## PbThF8 (I-4, no. 82)
hybrid DFT (HSE06) results
calculated band gap: 5.18 eV

## Ag(100)|NiO|ZnO at −0.5% strain
Our DFT code (PBE) results
E_vac − EF: 3.99 eV
ordering energy: 144 meV
stress–thickness product σf·tf: 0.285 N/m
W_sep: 0.844 J m⁻²

## ZnMo6S8 (P1, no. 1)
DFT (r2SCAN) results
calculated density: 5.40 g/cm^3
cohesive energy Ec: 4.72 eV per atom
density of states at the Fermi level: 0.587 per eV per atom

## rock-salt InSe (Fm-3m), (100) surface
DFT (PBE) results
work function: 4.28 eV
experimental value: InSe (R3m): work function 4.5 eV ((001) face, XPS secondary-electron cutoff)

## brucite Mg(OH)2 (P-3m1, no. 164)
DFT (r2SCAN) results
net spin moment: 0.00 μ_B/atom

## Pb3CdF8 (Pm-3m, no. 221)
DFT (r2SCAN) results
calculated band gap: 4.68 eV

## heavily phosphorus-doped surface layer (6×10²⁰ cm⁻³, initially 18 nm deep) in silicon with 1×10¹⁸ cm⁻³ background boron after 0.002 s of diffusion at 1250 °C
VASP (r2SCAN) with the Fermi model results
junction movement during drive-in: 11.4 nm
resistance per square: 219 Ω/sq
abruptness at the junction: 1.05 nm/decade
surface active concentration C_act: 33.1 10¹⁹ cm⁻³

## Sr5Al9 (R-3m)
DFT (PBE) results
cell volume per atom: 25.3 A^3/atom
experimental value: volume 25.47 Å³/atom (diffraction)

## AlGeS (R-3m), (0001) surface
r2SCAN+D4 results
surface energy: 0.10 J m⁻²

## CoBe3 (Pm-3m, no. 221)
DFT (PBE) results
cell volume per atom: 8.3 A^3/atom

## Mo4ZnB4 (P-4m2, no. 115)
DFT (r2SCAN) results
calculated density: 8.47 g/cm^3
energy above the convex hull of competing phases: 24 meV per atom
cohesive energy Ec: 5.86 eV per atom
density of states at the Fermi level: 0.30 per eV per atom

## TiPt8 (I4/mmm)
DFT (r2SCAN) results
calculated density: 19.59 g/cm^3
cohesive energy Ec: 6.06 eV per atom
density of states at the Fermi level: 0.97 per eV per atom

## (001) TbCo2Ge2 surface (I4/mmm, no. 139)
PET-MAD, on a structure that it relaxed and DFT didn't results
E_ads(C) (MLIP relaxation and energy): 2.11 eV
energy of adsorption of CH3 from a machine-learning force field (MLFF) at the MLFF-relaxed geometry: 0.08 eV
ΔE_ads(C) − ΔE_ads(CH3) (MLIP energies, MLIP-relaxed geometry): 2.03 eV

## NaY2Ru (Fm-3m)
r2SCAN+rVV10 results
cell volume per atom: 22.4 A^3/atom

## TlAg3Te2 (C2/m, no. 12)
r2SCAN+rVV10 results
heat of formation: -0.16 eV per atom

## (001) YSeF surface (Pmmn, no. 59)
HSE06, with the vacuum from r2SCAN+rVV10 results
HSE06 ionisation potential (IP) for the lowest-energy facet: 5.39 eV
HSE06 electron affinity: 2.50 eV

## TbThAl4 (P6/mmm, no. 191), H_i center
DFT (r2SCAN) results
remark: 4f moments left out
binding energy for single-H insertion: 0.28 eV
relaxation volume of one H interstitial: -1.2 Å3
net cell magnetic moment change ΔM for one added H atom: 0.00 μB

## (101) PaON surface (P4/nmm, no. 129)
DFT (r2SCAN) results
remark: perhaps lowered by a distortion
surface energy: 0.95 J m⁻²

## (001) Th4H3(NH2)N4 surface (P1, no. 1)
r2SCAN+rVV10 results
surface energy: 0.38 J m⁻²

## (0001) CsTi2S4 surface (R-3m, no. 166)
DFT (PBE) results
surface energy: 0.19 J m⁻²

## CdBr2 (P-3m1, no. 164)
r2SCAN+rVV10 results
net spin moment: 0.00 μ_B/atom

## TiFeOsSi (F-43m)
DFT (r2SCAN) results
net spin moment: 0.00 μ_B/atom

## Rb2ZnSi2O6 (C2221)
a hybrid's calculation of manganese's light (HSE06 ΔSCF on r2SCAN+U's structure, scaled to measurement) results
Mn²⁺ emission energy: 2.33 eV

## tetrazine-pillared Zn[Pt(CN)4] framework at a strain of −0.4%
VASP (PBE-D3) results
SO2 binding strength: 62.3 kJ/mol
N2O binding strength: 32.0 kJ/mol
calculated density: 1.89 g/cm^3
maximum diameter of a sphere that can diffuse through: 4.2 angstrom

## Lu3InSe6 (Fdd2, no. 43)
r2SCAN+rVV10 results
calculated density: 6.98 g/cm^3
energy above the convex hull of competing phases: 32 meV per atom
cohesive energy Ec: 4.97 eV per atom

## Ti2MoAl (P4/mmm, no. 123)
DFT (r2SCAN) results
net spin moment: 0.00 μ_B/atom

## rock-salt YS (Fm-3m)
DFT (r2SCAN) results
calculated density: 4.76 g/cm^3
cohesive energy Ec: 5.80 eV per atom
density of states at the Fermi level: 0.45 per eV per atom
experimental value: density 4.83 g/cm³

## Cs2Pt3Ge2Si2 (I222), (001) surface
r2SCAN+rVV10 results
surface energy: 0.48 J m⁻²

## BaScPb (I4/mmm), face: (0 0 1)
r2SCAN+rVV10 results
proportion of the equilibrium crystal habit covered by {001} faces: 50 %

## Cu Σ5(310) with B and Zr
VASP (PBEsol) results
W_sep: 3.91 J m⁻²
energy change on solute segregation: -1.63 eV per solute
grain boundary expansion: 1.29 angstrom

## AcBeSi (I4_1md, no. 109)
DFT (r2SCAN) results
calculated density: 6.51 g/cm^3
energy above the convex hull of competing phases: 64 meV per atom
cohesive energy Ec: 4.44 eV per atom
density of states at the Fermi level: 0.40 per eV per atom

## BN: monolayer hexagonal BN with 3 C added and 2 N removed, structure 0afe86
Our DFT code (PBEsol) results
energy difference ΔE with respect to the starting configuration: -3.91 eV